DFT results

| crystal | space group | system | experimental value | theory | remark | result |
|---|---|---|---|---|---|---|
| BiS3Sb3Te3 | - | ultrathin sheet, +6% in-plane biaxial strain | - | LAK | - | calculated bandgap 0.60 eV |
| Ga2Al2PAs3 | Cm | +1% uniaxial strain along [100] | - | PBE+D4 | - | conduction-band effective mass 0.09 mₑ |
| Na2Ni2O3F2 | C2 | - | - | r²SCAN | - | magnetization M 0.00 μB per atom |
| cubic Al4FeHgSe8 | F-43m | +2.25% biaxial strain in (001), no Poisson relaxation | - | GGA-PBEsol | - | largest single-site spin moment (m_max) 3.281 μ_B; E(ε) − E(0) 9.985 meV/atom; average in-plane normal stress (+ tensile, − compressive) 3.168 GPa |
| Mg4ZnS5 | I4/m | - | - | GGA-PBE | - | density 3.047 g/cm³; average nearest-neighbor distance ⟨d_NN⟩ 2.582 Å; cell parameter a 8.224 Å; c 5.204 Å; ⟨d_NN⟩ (S site, 6-fold coordination) 2.601 Å |
| orthorhombic B2Fe3Ni | Fmm2 | +1.2% [100]/[010] shear strain | - | GGA-PBE | - | electronic density of states near the Fermi level (within about 0.2 eV) 0.586 states/eV per atom; spin polarization ratio near the Fermi energy -13.26 %; largest single-site spin moment (m_max) 2.165 μ_B |
| WSi2 | Fm-3m | - | - | GGA-PBE | doubtful | mean carrier speed at the Fermi energy 4.806 10⁵ m/s |
| monoclinic MoS2Se2W | Pm | (001) in-plane biaxial strain of +3% | MoS2Se2W (alloy, P63/mmc): optical gap 1.74 eV (nanostructure, UV-Vis absorbance) | LDA | - | calculated lowest direct band-gap energy E_dir 1.215 eV |